GGA-PBEsol predicts that a neutral B interstitial in MgGa12 in Im-3 (52-atom cell, Mg-rich) (remark: doubtful: the cell's symmetry or starting geometry may have kept it from a lower structure) has a ΔEf of 1.8 eV. SevenNet-0 (machine-learned potential) gives a Pb dopant on an In site (Pb_In) in Ca₂Cu₃InGa₄ in P-4m2 (substituted fraction x = 1/4) an energy of substitution of 0.5 eV. r²SCAN predicts that a neutral vacant C site (Va_C) (site 4 of 6) in GeSi₆C₆Sn in Cm (28-atom supercell, referenced to the pure elements) has a ΔEf of 4.2 eV. HSE06+D3(BJ) predicts that a neutral vacant Nb site (Va_Nb) in HfNbTe₄ in P-3m1 (24-atom supercell, referenced to the pure elements) (remark: doubtful: it includes the strain energy of another functional's geometry) has a ΔEf of 2.8 eV. PET-OMAD-S (machine-learned potential) gives CaMg₂Bi₂ in Fmmm an average volume per atom of 29 Å3/atom. Measurements on CaMg2Bi2 (P-3m1) find a volume of 29.57 Å³/atom (173 K, diffraction). r²SCAN gives a P dopant on a N site (P_N) in Fe₇InN₂ in Fm-3m (substituted fraction x = 1/8) a lattice parameter a of 7.776 Å, an avg. dopant–NN distance (6 neighbors) of 2.225 Å and a per-atom volume change ΔV/V0 of 3.315 %. r²SCAN predicts that V₃P in I-4 has an average volume per atom of 13 Å3/atom. r²SCAN gives a Na dopant on a Pb site (Na_Pb) in lead diselenide in I4/mcm (substituted fraction x = 1/8) an energy of substitution of -0.9 eV. PET-OMAD-S (machine-learned potential) gives In substituting for Au (5-fold site) in YAu2Al4Si in P4/nmm (1 in 8) an energy of substitution of 2.4 eV. GGA-PBEsol predicts that the (001) Au₂Ag₃ surface in Immm (slab thickness = 14.3 Å) has a surface energy of 1.1 J m-2. HSE gives a B dopant on a C site (B_C) in Cr₄AuGaC₂ in P-6m2 (substituted fraction x = 1/8) a net spin magnetic moment per cell of 40.58 μ_B and a maximum site-projected spin moment of 2.752 μ_B. HSE predicts that the (110) surface of YbBr2 in Pnnm (9.3 Å film) has an average nearest-neighbor distance of 2.808 Å, a slab thickness between the outermost nuclei of 8.898 Å and a minimum interatomic distance of 2.775 Å.